Crystal  Symmetry  System  Method  Remark  Volume [Å3/atom]  lab value
beta-gallium nitride  -  uniaxially strained by -2.4% along [110]  GGA-PBEsol  -  11  unstrained GaN (P63mc): volume 11.52 Å³/atom (diffraction)
Zr2N2Te  Immm  +3% biaxial strain in the (001) plane  LDA  -  19  -
NiPtCo5Fe7  P4mm, tetragonal  P = 20 GPa  MACE-MPA-0 (machine-learned potential)  -  11  -
ZrGeO4  Cm  -  LAK  -  13  ZrGeO4 (I41/a): volume 10.41 Å³/atom (diffraction)
HfNbCrN3  C2/m  -  GGA-PBEsol  not the ground state  10  -
Pb2SiC  R3m, rhombohedral  P = 0.5 GPa  r²SCAN  -  22  -
In4AsSb3  Fmm2, orthorhombic  -  PET-OMat-S (machine-learned potential)  -  35  -
antimony telluride (Sb2Te3)  P-3m1, trigonal  uniaxially strained by +2% along [1-100]  HSE06+D3  -  33  unstrained Sb2Te3 (R-3m): volume 31.97 Å³/atom (302 K, diffraction)
AlAuV4B2  P-6m2, hexagonal  -  OFR2  -  13  -
ZnNi3La2Sb4  P-4m2, tetragonal  -  GGA-PBEsol  -  20  -
MoZrSiC3  P3m1, trigonal  -  r²SCAN  -  13  -
ZrGeSeTe3  Cmc2_1, orthorhombic  -  PET-OMat-S+D3(BJ) (machine-learned potential)  -  28  -
fluorite-type platinum dialuminide  Fm-3m, cubic  uniaxially strained by +2% along [111]  r²SCAN  -  17  unstrained PtAl2 (Fm-3m): volume 17.20 Å³/atom (diffraction)
Al4GaN2P3  I-4m2, tetragonal  uniaxially strained by +1% along [001]  vdW-DF-cx  -  16  -
AgCNSe  Pnnm, orthorhombic  -  r²SCAN  -  22  -
MoHf5C4N2  C2/m, monoclinic  -  BEEF-vdW  -  12  -
Cd3Ir4Si  I4/mmm, tetragonal  -  HSE06  -  15  -
CdCuAgSiTe4  I-4, tetragonal  +0.8% (001) biaxial strain  LDA  -  28  -
Zn2HgTe3  Cc, monoclinic  -  PET-OMat-S (machine-learned potential)  -  32  -
Ga2TeSe2  P1, triclinic  -  r²SCAN  -  28  Ga2TeSe2 (I41md): volume 28.26 Å³/atom (diffraction)
In3B3N4As2  Amm2, orthorhombic  -  rev-vdW-DF2  -  17  -
NiAu5P  P4/mmm, tetragonal  -  r²SCAN  -  17  -
In4Sb3PS4  Cm, monoclinic  -  PET-OMAD-S (machine-learned potential)  -  25  -
Sc6AsN5  P31m, trigonal  -  HSE06  -  16  -